| Compound | Space group | Case | Theory | Remark | Result | experimental value |
|---|---|---|---|---|---|---|
| Ba2MgS3 | Immm | - | GLLB-SC | - | me* 0.47 m_0 | - |
| NiAl3 (nickel trialuminide) | C2/m | uniaxial strain ε = +1% along [100] | PET-OMAD-S (machine-learned potential) | - | atomic volume 13.9 Å³/atom | - |
| Nb2NiAl3 | R-3m | - | DFT-r2SCAN | - | atomic volume 14.8 Å³/atom | - |
| Mo (molybdenum) | Im-3m | +1.6% isotropic strain within the (110) plane | WC | - | mean density of states in a window of roughly ±0.2 eV centred on EF 0.644 states/eV per atom; mean Fermi velocity ⟨vF⟩ 7.621 10⁵ m/s; Drude ħω_p (rms average over x, y and z) 8.450 eV; orientationally averaged ρλ figure of merit 6.146 10⁻¹⁶ Ω m² | Mo (Im-3m): product of resistivity and mean free path 7.7 10⁻¹⁶ Ω m² (film, 295 K, by Fuchs' model, Fuchs-Sondheimer fit of resistivity against thickness); unstrained Mo (Im-3m): plasma energy 7.2 eV (295 K, Drude fit) |
| Pt2CuAl | P4/mmm | - | DFT-r2SCAN | - | density 14.51 g/cm3; mean nearest-neighbour distance 2.643 Å; cell length a 3.968 Å; unit-cell edge length c 3.494 Å; mean distance between the platinum site and the 12 closest atoms 2.697 Å | - |
| InGa3P4 | P3m1 | - | DFT-r2SCAN | doubtful | one-third of the trace of the high-frequency dielectric tensor 9.310; n∞ (orientational average) 3.051 | - |
| AlTiZnGa | Pmmm | - | DFT-HSE06 | - | mean density of states in a window of roughly ±0.2 eV centred on EF 0.231 states/eV per atom; mean Fermi velocity ⟨vF⟩ 8.112 10⁵ m/s; GH 82.42 GPa; aggregate Young's modulus Y (VRH) 199.6 GPa; polycrystalline Poisson's ratio ν (Hill average) 0.211; polycrystalline longitudinal elastic wave velocity vl 6.229 km s⁻¹ | - |
| Al2CO (aluminium monoxycarbide) | I-42d | - | DFT-r2SCAN | - | atomic volume 11.1 Å³/atom | - |
| Ca2CdTeO6 | R3 | - | DD-PBE0 | - | computed Eg 4.61 eV | Ca2CdTeO6 (P21/c): band gap 3.9 eV (powder, diffuse reflectance) |
| In3GaTe2SeS | Cm | - | DFT (LDA) | - | computed direct gap Eg,dir 0.334 eV | - |
| In4Te3N | Pm-3m | - | DFT (LDA) | doubtful: it includes the strain energy of another functional's geometry | enthalpy of formation 0.27 eV atom⁻¹ | - |
| Cs2Te5 | C2/m | - | DFT-HSE06 | - | computed direct gap Eg,dir 1.313 eV | - |
| Ga4BAs5 | R3m | +1% uniaxial strain along [11-20] | DFT-r2SCAN | - | computed Eg 0.17 eV | - |
| Ba3Mg2As4 | C2/m | at 1.5 GPa | SOGGA | - | computed Eg 0.00 eV | - |
| MgO2 (magnesium dioxide) | Pa-3 | -3% isotropic strain within the (001) plane | G0W0+BSE | - | Eb (lowest direct exciton) 3.310 eV; energy of the first bright exciton 7.740 eV; RI at 589 nm (incl. excitons) 1.642 | - |
| CdInGaSiO6 | R3 | - | SCAN | doubtful | harmonic mean of the directional hole effective masses 2.234 m_0 | - |
| Mo2PtS6 | C2/m | on the lattice of Sn2PtS6 | rVV10 | - | mean nearest-neighbour distance 2.450 Å; mean distance between the molybdenum site and the 6 closest atoms 2.542 Å | - |
| Ru7Pt | P-6m2 | - | DFT-PBEsol | without LO-TO splitting | ω_max(Γ) 273 cm-1 | - |
| PbSe2 | I4/mcm | - | M08-SO | - | computed direct gap Eg,dir 2.559 eV | - |
| Sn2PbC | I-42d | - | MS2 | - | mean density of states in a window of roughly ±0.4 eV centred on EF 0.214 states/eV per atom | - |
| Zr3Ti2NbN6 | C2/m | - | DFT-r2SCAN | - | average distance between Nb and its 6 nearest neighbours 2.272 Å; average distance between Ti and its 6 nearest neighbours 2.207 Å | - |
| Pd6CuAu2Zn3 | Cmmm | - | vdW-DF2 | - | mean density of states in a window of roughly ±0.4 eV centred on EF 0.287 states/eV per atom | - |
| Li3Tl | Fm-3m | - | DFT-HSE06 | - | lowest ω_opt(Γ) (< 0 if imaginary) 183.3 cm-1 | - |
| La3In2 | I4/mmm | - | DFT-r2SCAN | - | density 6.712 g/cm3; mean nearest-neighbour distance 3.389 Å; cell length a 4.025 Å; unit-cell edge length c 19.74 Å; mean distance between the indium site and the 8 closest atoms 3.424 Å | - |
| Na3LuO3 | Pm-3m | - | DFT (LDA) | - | atomic volume 13.2 Å³/atom | - |
| Na2LaO6I | R-3 | - | MACE-MPA-0 (machine-learned potential) | without LO-TO splitting | ω_max(Γ) 693 cm-1 | - |
| NiAu2CuSn2 | Immm | at 4 GPa | DFT-HSE06 | - | mean density of states in a window of roughly ±0.2 eV centred on EF 0.302 states/eV per atom | - |
| RbScTe2 | P63/mmc | +0.8% biaxial strain in the (0001) plane | DFT-PBEsol | - | lowest ω_opt(Γ) (< 0 if imaginary) 31.96 cm-1; one-third of the trace of the high-frequency dielectric tensor 8.282; n∞ (orientational average) 2.878 | - |
| Ta2W4Mo | R-3m | uniaxial strain ε = +1.6% along [0001] | DFT-r2SCAN | - | atomic volume 16.4 Å³/atom | - |
| CsLiSnF6 | P312 | on the lattice of CsLiTiF6 | DFT-HSE06 | - | computed Eg 7.79 eV | - |
| Co3PtN | Pm-3m | - | DFT-PBEsol | - | atomic volume 10.5 Å³/atom | - |
| Cu2CdSiSe4 | Pmn21 | uniaxial strain ε = +1% along [100] | LDA+U | - | computed Eg 0.60 eV | - |